Computed values

Crystal & Symmetry & System & Method & Volume [Å³ per atom] & observed \\
\hline
AlB$_{2}$N$_{3}$ & #156 & +0.5% uniaxial strain parallel to [11-20] & PET-OMAD-S (machine-learned potential) & 7.4 & - \\
Rb$_{2}$NaGaI$_{4}$ & #10 & at 2 GPa & PET-MAD-S 1.6 (machine-learned potential) & 37.2 & - \\
Rb$_{2}$TeO$_{2}$F$_{4}$ & #87 & - & HSE06 & 20.3 & - \\
Cd$_{3}$Hg$_{2}$S$_{4}$Se & #160 & - & Stillinger-Weber (force field) & 25.5 & - \\
B2 TiRu & #221 & - & vdW-DF-cx & 14.3 & volume = 14.42 Å³/atom (diffraction) \\
Na$_{2}$CaCl$_{4}$ & #65 & - & BEEF-vdW & 26.9 & - \\
tetragonal potassium azide & - & - & MACE-MPA-0 (machine-learned potential) & 17.8 & volume = 16.62 Å³/atom (diffraction) \\
Mn$_{3}$HgTe$_{4}$ & #1 & - & HSE12s & 33.7 & - \\
ZnSn$_{3}$O$_{4}$ & #25 & - & LDA & 16.6 & - \\
SrClBr & R-3m & -1% biaxial strain in the (11-20) plane & PET-MAD-S 1.6 (machine-learned potential) & 30.8 & - \\
NbCo$_{2}$Cu & #225 & (001) biaxial strain, ε = +0.75% & r²SCAN & 12.2 & - \\
HfSiO4 & I41/amd & +3% biaxial strain in the (001) plane & r2SCAN+D3(BJ) & 11.2 & unstrained HfSiO4 (I41/amd): volume = 10.73 Å³/atom (diffraction) \\
MoPd$_{6}$Al & #123 & - & EAM (force field) & 15.4 & - \\
Ba$_{2}$HfSe$_{4}$ & #139 & - & r²SCAN & 31.3 & - \\
pyrite-type GeN$_{2}$ & - & - & AM05 & 8.7 & - \\
CaRu2GeP & Fmm2 & - & PET-MAD-S 1.6 (machine-learned potential) & 17.0 & - \\